Formula & Symmetry & Method & Mean atomic volume [Å³/atom] & measured \\
\hline
V4CuNi3 & Fmm2, #42 & PBEsol & 11.6 & - \\
LaAuGe2 & P21/m & PET-MAD-S 1.6 (machine-learned potential) & 22.2 & - \\
Rh4Bi3PS4 & R3, #146 & HSE06 & 18.3 & - \\
MoCrAsP3 & Cm, #8 & r2SCAN+rVV10 & 14.2 & - \\
CuSbTe & Pnma & PBEsol & 27.7 & - \\
MgZn2Cd3S2Se4 & Cm, #8 & PET-OMAD-S (machine-learned potential) & 24.6 & - \\
B20 RuGe & P213, #198 & PBEsol & 14.1 & - \\
corundum-type Ti2O3 & R-3c, #167 & PET-MAD-S 1.6 (machine-learned potential) & 10.3 & volume = 10.44 Å³/atom (diffraction) \\
PuZn2 & Fd-3m, #227 & PET-OMat-S (machine-learned potential) & 19.0 & volume = 19.47 Å³/atom (diffraction) \\
CaIrPtSi2 & P4/nmm, #129 & r2SCAN+SOC & 16.9 & - \\
Co3Pd & P-6m2, #187 & EAM (force field) & 12.2 & - \\
TiNb3Mo2Al4 & P1 & PBEsol & 16.0 & - \\
Hf2TiS4Se2 & C2/m & rev-vdW-DF2 & 21.9 & - \\
Mg2Cd2SeTe3 & Pm, #6 & r2SCAN & 32.6 & - \\
Zr4CoAg & P4/mmm, #123 & PBEsol & 19.1 & - \\
IrRh5Al8 & P2/m, #10 & r2SCAN & 14.6 & - \\
Be2Sn2P3Bi & P1, #1 & r2SCAN & 22.2 & - \\
CsK3V4N8 & P-4m2 & HSE06 & 17.2 & - \\
MgFe4Sn6 & I-42m & r2SCAN & 20.1 & - \\
CdAc2O4 & Fmmm, #69 & MACE-MPA-0 (machine-learned potential) & 17.1 & - \\
Li4SO3H4 & Pm, #6 & HSE06 & 9.6 & - \\
ZnGa4Al5 & P2/m, #10 & PET-OMat-S (machine-learned potential) & 17.2 & - \\
ScGa2N3 & Cmc21, #36 & r2SCAN & 12.3 & - \\
Pt7Ni4 & P-1 & SevenNet-0 (machine-learned potential) & 14.0 & - \\